{"compound": "LuIr3B2", "space_group": "P6/mmm", "method": "DFT-PBEsol", "computed E_g [eV]": 0.00}
{"compound": "InGa3PAs3", "space_group": "No. 38", "method": "DFT-r2SCAN", "lattice parameter a [angstrom]": 4.044, "b lattice parameter [angstrom]": 8.102, "c-axis lattice parameter [angstrom]": 11.48, "mass density [g/cm³]": 5.119, "average nearest-neighbor distance ⟨d_NN⟩ [angstrom]": 2.459}
{"compound": "K2MgBrClI2", "space_group": "No. 71", "method": "r2SCAN+D4", "computed lowest direct band-gap energy E_dir [eV]": 4.178}
{"compound": "orthorhombic germanium(II) telluride", "method": "MACE-MPA-0 (machine-learned potential)", "remark": "doubtful", "volume per atom [Å³ per atom]": 27.4, "experiment": "GeTe (Fm-3m): volume = 27.16 Å³/atom (diffraction)"}